Calculated properties

According to DFT-PBEsol, Rh1 Ru1 (C2, No. 5) (external pressure of 4 GPa) has a volume of 13.3 Å³ per atom.
According to DFT (r2SCAN), WGeSi (Cm) (+3% uniaxial strain along [010]) has a volume of 14.6 Å³ per atom.
At the DFT-PBEsol level, Al2 As5 B3 (R3m, No. 160) shows a volume of 17.1 Å³ per atom.
According to DFT-PBEsol, Al1 Ga2 N4 Y1 (Pm, No. 6) (-1.6% (001) biaxial strain) has a volume of 12.4 Å³ per atom.
According to DFT-PBE, Hg1 S2 Zn1 (P3m1, No. 156) has a volume of 23.5 Å³ per atom.
At the DFT-PBEsol level, C2 Ti1 Zr1 (C2/m, No. 12) shows a volume of 11.4 Å³ per atom.
At the DFT-PBE level, Ti (Fm-3m) shows a volume of 17.4 Å³ per atom. When Ti (P63/mmc) is measured, the volume is 17.66 Å³/atom (diffraction).
According to MACE-MPA-0 (machine-learned potential), Ba2ZrTiO6 (Pmm2) (-0.5% biaxial strain in the (010) plane) has a volume of 14.4 Å³ per atom.
At the DFT (r2SCAN) level, PdAl (R-3m) shows a volume of 14.6 Å³ per atom.
According to EAM (force field), Co3 Fe4 Pd1 (P4/mmm, No. 123) (P4/mmm-ordered, unlike-pair fraction 33%) has a volume of 11.8 Å³ per atom.
According to DFT-PBEsol, TiMoN2O2 (C2/m) (+0.5% biaxial strain in the (010) plane) has a volume of 12.5 Å³ per atom.
According to PET-OMAD-S (machine-learned potential), Al4 Ni3 (C2/m, No. 12) (+1.2% (100) biaxial strain) has a volume of 14.3 Å³ per atom.
According to DFT-PBEsol, C6 Nb5 Ta1 (P-6, No. 174) (+1% (0001) biaxial strain) has a volume of 12.1 Å³ per atom.
According to DFT-PBE, Ag1 In2 (I4/mmm, No. 139) has a volume of 23.2 Å³ per atom. In the lab, Ag1 In2 (I4/mcm) shows a volume of 22.17 Å³/atom (diffraction).
According to CHGNet 0.3.0 (machine-learned potential), Si1 Sn1 (P6_3mc, No. 186) (external pressure of 2 GPa) has a volume of 27.0 Å³ per atom.
According to DFT-PBE, KCuBrI (R3m) (at 1.5 GPa) has a volume of 29.4 Å³ per atom.
According to DFT-PBEsol, Al1 Rh1 (R-3m, No. 166) has a volume of 13.8 Å³ per atom.
According to DFT-PBEsol, As1 B2 Sb1 (P-4m2, No. 115) has a volume of 15.6 Å³ per atom.
According to PET-MAD-S 1.6 (machine-learned potential), Ni3 Sn4 (C2/m, No. 12) has a volume of 17.7 Å³ per atom. In the lab, it shows a volume of 17.86 Å³/atom (diffraction).
According to rVV10, O6 Pb2 Ru1 Ti1 (P4/mmm, No. 123) has a volume of 12.7 Å³ per atom.
According to DFT-PBEsol, Hf2 La1 O7 Sc1 (C2, No. 5) (under uniaxial strain of +0.8% in the [010] direction) has a volume of 15.6 Å³ per atom.
At the DFT-PBE level, Mo1 N4 Nb2 Zr1 (Cm, No. 8) shows a volume of 11.1 Å³ per atom.
According to PBE+rVV10L, Lu1 Nb1 O4 (P-4m2, No. 115) (external pressure of 16 GPa) has a volume of 10.5 Å³ per atom.
According to DFT-PBEsol, C4 Ge4 Si7 Sn1 (P3m1, No. 156) (-0.8% (0001) biaxial strain) has a volume of 15.8 Å³ per atom.